Simulation summary

Formula; Space group; Case; lab value; Functional; Remark; Result
LiSbTe2; P-3m1; -; -; HSE06@PBE; -; computed smallest direct gap 1.123 eV
B1 lead selenide; -; (110) facet, 8.7 Å thick film; -; PBE; -; ionization potential 4.66 eV
TiSnSi8C10; R3m; -; -; PBEsol; -; formation enthalpy -0.04 eV/atom
PtTe; R-3m; -; -; rev-vdW-DF2; -; "N(E) within ~0.2 eV of E_F 0.487 states/eV per atom; Fermi-surface average of v_F 7.838 10⁵ m/s"
HfMoC; P3m1; (11-20) surface, 4.7 Å film; -; PBE; -; N(E) within ~0.2 eV of E_F 0.610 states/eV per atom
TiTaSi2; P-6m2; V(Ti) (q = 0) center, 36-atom supercell, referenced to the pure elements; -; PBEsol; -; defect formation energy 3.10 eV
C15 YIr2; -; H(i) (q = 0) center, 24 atoms per supercell; -; r2SCAN; -; maximum change in position of a host atom 0.090 Å
LaTe3; Cmcm; sheet, 2 layers; -; PBE+D3(BJ); doubtful; N(E) within ~0.2 eV of E_F 0.250 states/eV per atom
thallium gallium diselenide (TlGaSe2); P-6m2; H(i) (q = 0) center, 32-atom supercell, referenced to the pure elements; -; LDA; doubtful: it includes the strain energy of another functional's geometry; defect formation energy 0.66 eV
Ti3Pt3Ge2Si; P3m1; -; -; PBE; -; "lattice parameter a 4.212 Å; unit-cell parameter c 10.33 Å; density 9.442 g cm⁻³; average nearest-neighbor distance ⟨d_NN⟩ 2.562 Å; minimum interatomic distance 2.529 Å"
hexagonal vanadium diboride; -; -; formation enthalpy = -0.733 eV per atom (at 298 K, by solute-solvent drop calorimetry); MACE-MPA-0 (machine-learned potential); -; formation enthalpy -0.74 eV/atom
CGeSi6; P3m1; Al substituting for Ge, 1 in 4; -; PBE; -; "lattice parameter a 3.682 Å; unit-cell parameter c 12.45 Å; mean dopant–neighbour distance over the 4 closest atoms 2.382 Å; volume change per atom 0.004 %"
YTh3P8; Pm; Cl(P) center (site 7 of 8), 1 in every 16 substituted; -; r2SCAN; -; "lattice parameter a 7.185 Å; length of lattice vector b 3.843 Å; unit-cell parameter c 9.393 Å; mean dopant–neighbour distance over the 7 closest atoms 3.092 Å; volume change per atom 1.174 %"
Ru4GeSi3; R3; H(i) (q = 0) center, 32 atoms per supercell; -; PBEsol; -; maximum change in position of a host atom 0.100 Å
VSnS4; C2/m; 2D form, 2L; -; r2SCAN+rVV10; -; "N(E) within ~0.2 eV of E_F 0.270 states/eV per atom; spin polarization ratio near the Fermi energy 81.56 %; highest spin moment of any atom 1.143 μ_B"
TaW2; Fmmm; (001) surface, 13.5 Å film; -; PBEsol; -; E_vac − E_F 4.89 eV
HfZrSiGeO8; P2; -; -; r2SCAN; -; volume 11.8 Å³/atom
FeTeS; Pmn21; (100) facet, 9.0 Å thick film; -; PBEsol; doubtful; surface energy per unit area 1.17 J/m²
BSb; F-43m; (110) surface, 3.7 Å film; -; r2SCAN+rVV10; -; ionization potential 5.07 eV
Zn2CdS3; Cmc21; -; -; Stillinger-Weber (force field); -; volume 21.4 Å³/atom
tantalum pentoxide (Ta2O5); Pmmn; (010) facet, 13.1 Å thick film; -; PBE; -; ionization potential 5.59 eV
InGa3S4; P3m1; V(S) (q = 0) center (site 3 of 4), 32-atom supercell, referenced to the pure elements; -; r2SCAN+D4; -; defect formation energy 3.61 eV
magnesium oxide (MgO); F-43m; (110) facet, 6.4 Å thick film; MgO (Fm-3m): ionisation energy = 9.1 eV (UPS); LDA; -; ionization potential 5.88 eV
Li2Au5; C2/m; -; -; PBE; -; N(E) within ~0.2 eV of E_F 0.283 states/eV per atom
MgIn5; P-62m; (10-10) facet, 15.1 Å thick film; -; AM05; doubtful: it includes the strain energy of another functional's geometry; surface energy per unit area 0.42 J/m²
YSc2N3; P2/m; O substituting for N (site 4 of 4), 1 in 12; -; r2SCAN; -; "lattice parameter a 5.679 Å; length of lattice vector b 3.289 Å; unit-cell parameter c 8.045 Å; mean dopant–neighbour distance over the 6 closest atoms 2.356 Å; volume change per atom -0.444 %"
Ca2SbBr; P-6m2; -; -; HSE06@PBE; -; computed energy band gap 1.96 eV
InAl2P3; P3m1; (11-20) facet, 6.0 Å thick film; -; HSE06@PBE; -; ionization potential 6.01 eV
Al4Sb3P; P-43m; -; -; r2SCAN; -; computed energy band gap 1.22 eV
ScAlN2; R-3m; -; -; r2SCAN; -; "lattice parameter a 3.032 Å; unit-cell parameter c 29.69 Å"
PtCoO2; R-3m; (11-20) surface, 4.3 Å film; -; WC; -; N(E) within ~0.2 eV of E_F 0.890 states/eV per atom
Hf3TiN4; Pm-3m; Ti(Hf) (q = 0) center, 32-atom supercell, referenced to the pure elements; -; PBE; doubtful; defect formation energy 0.11 eV